As measured, MnO2 (Pnma) has a volume of 9.85 Å³/atom (diffraction). We ran PBE on R-MnO2 (remark: not the ground state) and found that its volume per atom is 10.3 A^3/atom.
In experiments on Pt (Fm-3m), the volume is 15.09 Å³/atom (diffraction). We ran SCAN on Pt (Fm-3m) and found that its volume per atom is 14.8 A^3/atom.
We ran PET-OMAD-S (machine-learned potential) on Hg4Zn2S3Te3 (Pm) and found that its volume per atom is 27.3 A^3/atom.
When monoclinic ordered GaAs0.8Sb0.2 (Cm) is calculated with PBEsol, the volume per atom is 23.8 A^3/atom.
Experiment gives NaNbO3 (R3c) a volume of 11.93 Å³/atom (84 K, diffraction). We ran PBE on rhombohedral NaNbO3 (R3c) and found that its volume per atom is 12.3 A^3/atom.
When cubic ordered ZnSe0.25S0.75 (P-43m) is calculated with LDA, the volume per atom is 19.5 A^3/atom.
When monoclinic MoSeS (Pm) is calculated with PET-MAD-S 1.6+D3(BJ) (machine-learned potential), the volume per atom is 19.3 A^3/atom.
We ran MACE-MPA-0 (machine-learned potential) on D03-ordered Fe3Al and found that its volume per atom is 12.1 A^3/atom.
We ran Stillinger-Weber (force field) on CdHg4S5 (Imm2) and found that its volume per atom is 25.1 A^3/atom.
When inverse Heusler Mn2RuSi (F-43m) is calculated with PBEsol (remark: doubtful), the volume per atom is 11.8 A^3/atom.
When cubic BaHg (Pm-3m) is calculated with PBEsol, the volume per atom is 34.1 A^3/atom.
We ran SevenNet-0 (machine-learned potential) on cubic MnCoFe4O8 (F-43m) and found that its volume per atom is 11.4 A^3/atom.